DFT results

According to PBEsol, Mg$_6$Sr$_2$Zn$_3$ (No. 189) has a mean atomic volume of 25.1 Å³ per atom.

Experiment gives PtSn4 (Ccce) a volume of 23.39 Å³/atom (diffraction). At the r2SCAN level, PtSn$_4$ (No. 68) shows a mean atomic volume of 24.0 Å³ per atom.

At the r2SCAN level, Nb$_2$O$_6$Sc (No. 14) shows a mean atomic volume of 11.9 Å³ per atom.

According to PET-OMat-S (machine-learned potential), Cu$_{12}$NiPt$_3$ (No. 229) has a mean atomic volume of 12.5 Å³ per atom.

According to HSE06, CoNi$_9$Pt$_2$ (No. 164) has a mean atomic volume of 12.3 Å³ per atom.

When Ir2Mg (P63/mmc) is measured, the volume is 16.17 Å³/atom (diffraction). At the r2SCAN level, hexagonal Laves phase Ir$_2$Mg shows a mean atomic volume of 16.2 Å³ per atom.

At the r2SCAN level, CoFeNi$_2$ (No. 164) shows a mean atomic volume of 10.9 Å³ per atom.

According to r2SCAN, Ga$_4$InN$_4$Sb (No. 8) has a mean atomic volume of 14.8 Å³ per atom.

According to r²SCAN+D3(BJ)+SOC, HgBi2 (P-3m1) has a mean atomic volume of 32.0 Å³ per atom.

At the PBEsol level, Mg4Zr3TiO12 (P-1) shows a mean atomic volume of 11.0 Å³ per atom.

At the r2SCAN level, AuInSe$_3$Sn (No. 63) shows a mean atomic volume of 25.8 Å³ per atom.

According to r2SCAN, AgCuTl2Cl6 (I4/mmm) has a mean atomic volume of 24.7 Å³ per atom.